Computed values

When F3 In1 (space group R-3c) is calculated with HSEsol, the theoretical band gap is 6.37 eV. In experiments on it, the band gap is 8.2 eV.
When Fe1 P1 S3 (space group C2/m) (geometry: r2SCAN-rVV10) is calculated with r²SCAN0, the theoretical least direct gap is 3.89 eV.
When Li2EuGeS4 (space group I-42m) is calculated with revPBE+D3, the volume is 19.3 Å³ per atom.
We ran HSE06+D3 on Ba1 In2 La2 S7 (space group Pbam) and found that its lattice constant a is 11.427 Å, its lattice constant b is 12.219 Å and its lattice constant c is 4.025 Å.
We ran HSE06, corrected for spin-orbit coupling on Pd1 Te2 (space group P-3m1) and found that its theoretical band gap is 0.00 eV. Experiment gives it a band gap of 0 eV (C6, a metal, no gap).
When rock-salt BaTe (space group Fm-3m) is calculated with r²SCAN, corrected for spin-orbit coupling, the energy of formation is -2.12 eV per atom. In experiments on it, the formation enthalpy is -269.6 kJ/mol.
We ran B3LYP on ThO2 (space group Fm-3m) and found that its elastic constant C33 is 365 GPa, its elastic constant C44 is 72.4 GPa and its elastic constant C66 is 72.4 GPa. When it is measured, the C44 is 79.7 GPa (fluorite, single crystal).
When PbBi2S4 (space group Pnma) is calculated with MS2, the lattice constant a is 11.793 Å, the lattice constant b is 4.064 Å and the lattice constant c is 14.568 Å. As measured, it has a = 11.79, b = 14.59, c = 4.1 Å (orthorhombic galenobismutite, Pnam, Pnam setting, X-ray diffraction, on the paper's own axes).
When Ca1 H2 O2 (space group P-3m1) is calculated with BEEF-vdW, the bulk modulus is 24 GPa. In experiments on it, the bulk modulus is 39.6 GPa (trigonal portlandite (brucite group), single crystal, Brillouin spectroscopy).
We ran PBEsol on NaCl-type HoN and found that its volume is 14.0 Å³ per atom. Measurements on HoN (Fm-3m) find a volume of 14.47 Å³/atom (diffraction).
We ran r2SCAN on alpha-LiZnPO4 and found that its theoretical band gap is 4.98 eV.
We ran PBE0 on ζ-Fe2N-type V2C and found that its lattice constant a is 4.440 Å, its lattice constant b is 5.764 Å and its lattice constant c is 4.931 Å. Experimentally, V2C (Pbcn) has a = 4.57, b = 5.742, c = 5.026 Å (diffraction, on the paper's own axes).
When B2 CsCl is calculated with PBE0, the electronic permittivity is 2.63. As measured, it has an electronic permittivity of 2.62 (square of refractive index).
We ran MS2 on rhombohedral BiI3 (space group R-3) and found that its volume is 46.6 Å³ per atom. In the lab, it shows a volume of 42.23 Å³/atom (diffraction).
We ran r²SCAN+D4, under hydrostatic pressure on wolframite-type MgWO4 (space group P2/c) and found that its bulk modulus is 152 GPa. In the lab, MgWO4 (P2/c) shows a bulk modulus of 160 GPa (wolframite, powder, high-pressure x-ray diffraction).
We ran HSE06 on BaMnO3 (space group P63mc) and found that its spin moment of Mn is 2.55 μB. Experimentally, BaMnO3 (hexagonal, P63/mmc) has an ordered moment of 3 μB (for Mn, 1.8 K).